* orthorhombic ScNa3Ge2O7 [Pnma]: DFT-r2SCAN high-frequency dielectric constant 2.97, wavenumber of the softest optical phonon 50 cm-1, top of the phonon spectrum at Γ with the LO–TO correction applied 878 cm-1, dielectric factor 1/ε∞ − 1/ε0 in the Fröhlich coupling 0.237
* K4HgP2 [R-3m]: DFT-r2SCAN high-frequency dielectric constant 4.45
* Li2CaGeO4 [Pmn21]: DFT-r2SCAN high-frequency dielectric constant 3.01, min. optical phonon freq. (Γ point) 105 cm-1, top of the phonon spectrum at Γ with the LO–TO correction applied 851 cm-1, mean infrared-active phonon frequency 197 cm-1
* rhombohedral Pt2TlSe3 [R-3m]: DFT-r2SCAN high-frequency dielectric constant 13.77
* monoclinic AuOCl (gold oxychloride) [P2_1/c]: DFT-r2SCAN high-frequency dielectric constant 6.68
* wurtzite cadmium telluride: DFT-r2SCAN high-frequency dielectric constant 7.31, min. optical phonon freq. (Γ point) 28 cm-1, top of the phonon spectrum at Γ with the LO–TO correction applied 163 cm-1, mean infrared-active phonon frequency 136 cm-1 [experiment: CdTe (F-43m): electronic permittivity = 7.21]
* trigonal Mo2MgCaO8 [P-3m1]: DFT-r2SCAN high-frequency dielectric constant 3.07, min. optical phonon freq. (Γ point) -14 cm-1, top of the phonon spectrum at Γ with the LO–TO correction applied 979 cm-1
* Ca3SnSe4 [P4/mmm]: DFT-r2SCAN high-frequency dielectric constant 10.90
* orthorhombic Ti3KO5N [Cmcm]: DFT-r2SCAN high-frequency dielectric constant 4.91
* orthorhombic KNbO3 (potassium niobate) [Amm2]: DFT-r2SCAN high-frequency dielectric constant 4.89, wavenumber of the softest optical phonon -37 cm-1, top of the phonon spectrum at Γ with the LO–TO correction applied 826 cm-1, largest principal refractive index 2.30, max. principal BEC of Nb 8.68 e [experiment: electronic permittivity = 4.5 (single crystal, at 1060 nm, square of refractive index at 1.06 um)]
* orthorhombic ZnSb2 [Pna2_1]: DFT-r2SCAN high-frequency dielectric constant 12.81
* monoclinic BiAcO2Se [Cm]: DFT-r2SCAN high-frequency dielectric constant 6.91, min. optical phonon freq. (Γ point) 41 cm-1, top of the phonon spectrum at Γ with the LO–TO correction applied 527 cm-1, mean infrared-active phonon frequency 51 cm-1
* tetragonal Li4SiO4 (lithium orthosilicate) [P4_2/m]: DFT-r2SCAN high-frequency dielectric constant 2.49, wavenumber of the softest optical phonon 136 cm-1, top of the phonon spectrum at Γ with the LO–TO correction applied 1021 cm-1, dielectric factor 1/ε∞ − 1/ε0 in the Fröhlich coupling 0.261
* orthorhombic HgPbSeCl2 [Cmcm]: DFT-r2SCAN high-frequency dielectric constant 6.18, min. optical phonon freq. (Γ point) 16 cm-1, top of the phonon spectrum at Γ with the LO–TO correction applied 256 cm-1, mean infrared-active phonon frequency 44 cm-1
* monoclinic Na3YBr6 (sodium yttrium bromide) [P2_1/c]: DFT-r2SCAN high-frequency dielectric constant 3.08
* orthorhombic HfLiCsTe3 [Cmcm]: DFT-r2SCAN high-frequency dielectric constant 8.25, wavenumber of the softest optical phonon 24 cm-1, top of the phonon spectrum at Γ with the LO–TO correction applied 389 cm-1, max. principal BEC of Hf 8.44 e, largest principal refractive index 3.26
* orthorhombic BaIF (barium fluoroiodide) [Pnma]: DFT-r2SCAN high-frequency dielectric constant 3.18, wavenumber of the softest optical phonon 36 cm-1, highest phonon frequency 312 cm-1
* tetragonal Li2MgSiO4 (lithium magnesium orthosilicate) [I-4]: DFT-HSE06 high-frequency dielectric constant 2.54, min. optical phonon freq. (Γ point) 258 cm-1, top of the phonon spectrum at Γ with the LO–TO correction applied 1012 cm-1
* Na2ZnGeO4 [Pc]: DFT-r2SCAN high-frequency dielectric constant 2.88, min. optical phonon freq. (Γ point) 99 cm-1, top of the phonon spectrum at Γ with the LO–TO correction applied 796 cm-1, lowest IR-active phonon frequency 207 cm-1, birefringence Δn at zero frequency 0.26
* rhombohedral Na5SiP3O12 [R32]: DFT-PBEsol high-frequency dielectric constant 2.57, min. optical phonon freq. (Γ point) 45 cm-1, top of the phonon spectrum at Γ with the LO–TO correction applied 1166 cm-1, dielectric factor 1/ε∞ − 1/ε0 in the Fröhlich coupling 0.294
* rhombohedral ReMoCsO7 [R3]: DFT-r2SCAN high-frequency dielectric constant 2.80, min. optical phonon freq. (Γ point) 42 cm-1, top of the phonon spectrum at Γ with the LO–TO correction applied 1034 cm-1
* monoclinic Na2K2Se3S3 [P2_1]: DFT-r2SCAN high-frequency dielectric constant 5.43
* monoclinic WAlO4 [C2/m]: DFT-r2SCAN high-frequency dielectric constant 5.28, min. optical phonon freq. (Γ point) 158 cm-1, top of the phonon spectrum at Γ with the LO–TO correction applied 898 cm-1
* tetragonal AgZnPO4 (silver zinc phosphate) [I-4]: DFT-PBEsol high-frequency dielectric constant 3.35, min. optical phonon freq. (Γ point) 49 cm-1, top of the phonon spectrum at Γ with the LO–TO correction applied 1065 cm-1, mean infrared-active phonon frequency 96 cm-1
* Lu6Be5F28 [I-4m2]: DFT-r2SCAN high-frequency dielectric constant 1.99, min. optical phonon freq. (Γ point) -30 cm-1, top of the phonon spectrum at Γ with the LO–TO correction applied 938 cm-1
* rhombohedral TlLi3F6 [R3]: DFT-r2SCAN high-frequency dielectric constant 2.39, min. optical phonon freq. (Γ point) 124 cm-1, top of the phonon spectrum at Γ with the LO–TO correction applied 560 cm-1
* Rb4Nb3SbO12 [R-3m]: DFT-r2SCAN high-frequency dielectric constant 5.36, min. optical phonon freq. (Γ point) -182 cm-1, top of the phonon spectrum at Γ with the LO–TO correction applied 825 cm-1
* Y2Zr3O9 [P1]: DFT-HSE06 high-frequency dielectric constant 4.21, min. optical phonon freq. (Γ point) 78 cm-1, top of the phonon spectrum at Γ with the LO–TO correction applied 812 cm-1, mean infrared-active phonon frequency 137 cm-1
* rhombohedral La2CI2 [R-3m]: DFT-r2SCAN high-frequency dielectric constant 7.88
* cubic InPtTiLi [F-43m]: DFT-r2SCAN high-frequency dielectric constant 19.89, min. optical phonon freq. (Γ point) 158 cm-1, top of the phonon spectrum at Γ with the LO–TO correction applied 392 cm-1
* zircon-type scandium arsenate [I4_1/amd]: DFT-r2SCAN high-frequency dielectric constant 3.84, min. optical phonon freq. (Γ point) 96 cm-1, top of the phonon spectrum at Γ with the LO–TO correction applied 951 cm-1, mean infrared-active phonon frequency 286 cm-1
* AlRhO3 [P63/mmc]: DFT-r2SCAN high-frequency dielectric constant 5.58, min. optical phonon freq. (Γ point) 98 cm-1, top of the phonon spectrum at Γ with the LO–TO correction applied 785 cm-1, mean infrared-active phonon frequency 461 cm-1